crystal & symmetry & system & theory & remark & calculated smallest direct gap [eV] & experiment \\
\hline
trigonal Ga₄TeSe₃ & P3m1 & - & LDA & - & 0.279 & - \\
rhombohedral Hf₃Si₃N₈ & R3 & - & revTPSS & - & 2.846 & - \\
orthorhombic MgZnO₂ & Pmmn & +3.6% uniaxial strain along [001], other dimensions held & r2SCAN+rVV10 & - & 2.649 & MgZnO2 (alloy, P63mc): band gap 4.5 eV (film) \\
ScInN2 & C2/m & - & WC & - & 1.196 & - \\
orthorhombic IrHf₂NbO₈ & Cmm2 & +1.2% uniaxial strain along [100] & GGA-PBE & - & 0.601 & - \\
trigonal GeSi₅C₆ & P3m1 & -3% biaxial strain in the (0001) plane & HSE06@PBE & - & 4.108 & - \\
half-Heusler ZrCoAs & - & - & GGA-PBEsol & - & 1.928 & - \\
hexagonal Be₂YN₂Cl & P-6m2 & -0.8% biaxial strain in the (0001) plane & GW (G0W0 from PBE) & - & 3.277 & - \\
PbO & - & sheet, +0.5% biaxial strain in its plane & PW91 & - & 2.873 & - \\
monoclinic Pb₈S₇Se & P2/m & +0.75% biaxial strain in the (001) plane & GGA-PBEsol & doubtful: the gap is so narrow that the bands may be crossed or inverted & 0.118 & - \\
MgS & F-43m & - & SCAN & - & 4.174 & - \\
tetragonal MgTiSe₃ & P4mm & - & GW (G0W0 from PBE) & - & 2.112 & - \\
monoclinic In₄Al₂P₃Sb₃ & Cm & -1.5% biaxial strain in the (001) plane & HSE & - & 0.851 & - \\
TaNbO5 & Cm & +6.75% shear strain between [100] and [010] & PBE0@PBE & - & 5.522 & - \\
defect chalcopyrite HgAl₂Te₄ & - & at 1 GPa & HSE & - & 2.137 & - \\
gamma-Si₃N₄ & Fd-3m & at 6 GPa & HSE06@PBE & - & 4.848 & Si3N4 (γ, spinel, Fd-3m) at ambient pressure: band gap 5.05 eV \\
orthorhombic ZrTiN₂I₂ & Pmm2 & -0.8% uniaxial strain along [100] & PBE+D3(BJ) & - & 0.383 & - \\
tetragonal ZrHfO₄ & P-4m2 & +1.2% uniaxial strain along [110] & r2SCAN+rVV10 & - & 4.778 & - \\
ZrS2 & - & sheet, +1.5% uniaxial strain along a shortest lattice vector & PBE0@PBE & - & 3.439 & - \\
normal spinel Mg₂TiO₄ & - & - & HSE & - & 6.340 & - \\
PbTi2SnO6 & P4/mmm & at 4.5 GPa & GGA-PBE & - & 1.266 & - \\
rutile TiO₂ & P4₂/mnm & -3% biaxial strain in the (001) plane & GW (G0W0 from PBE) & - & 3.260 & unstrained TiO2 (rutile, P42/mnm): smallest direct gap 3.2 eV \\
diamond (C) & - & - & GGA-PBE & - & 5.628 & smallest direct gap 7.4 eV (diamond, single crystal, 300 K, type IIa, optical) \\
trigonal Cd₃SeTe₂ & P3m1 & - & GGA-PBEsol & - & 0.221 & - \\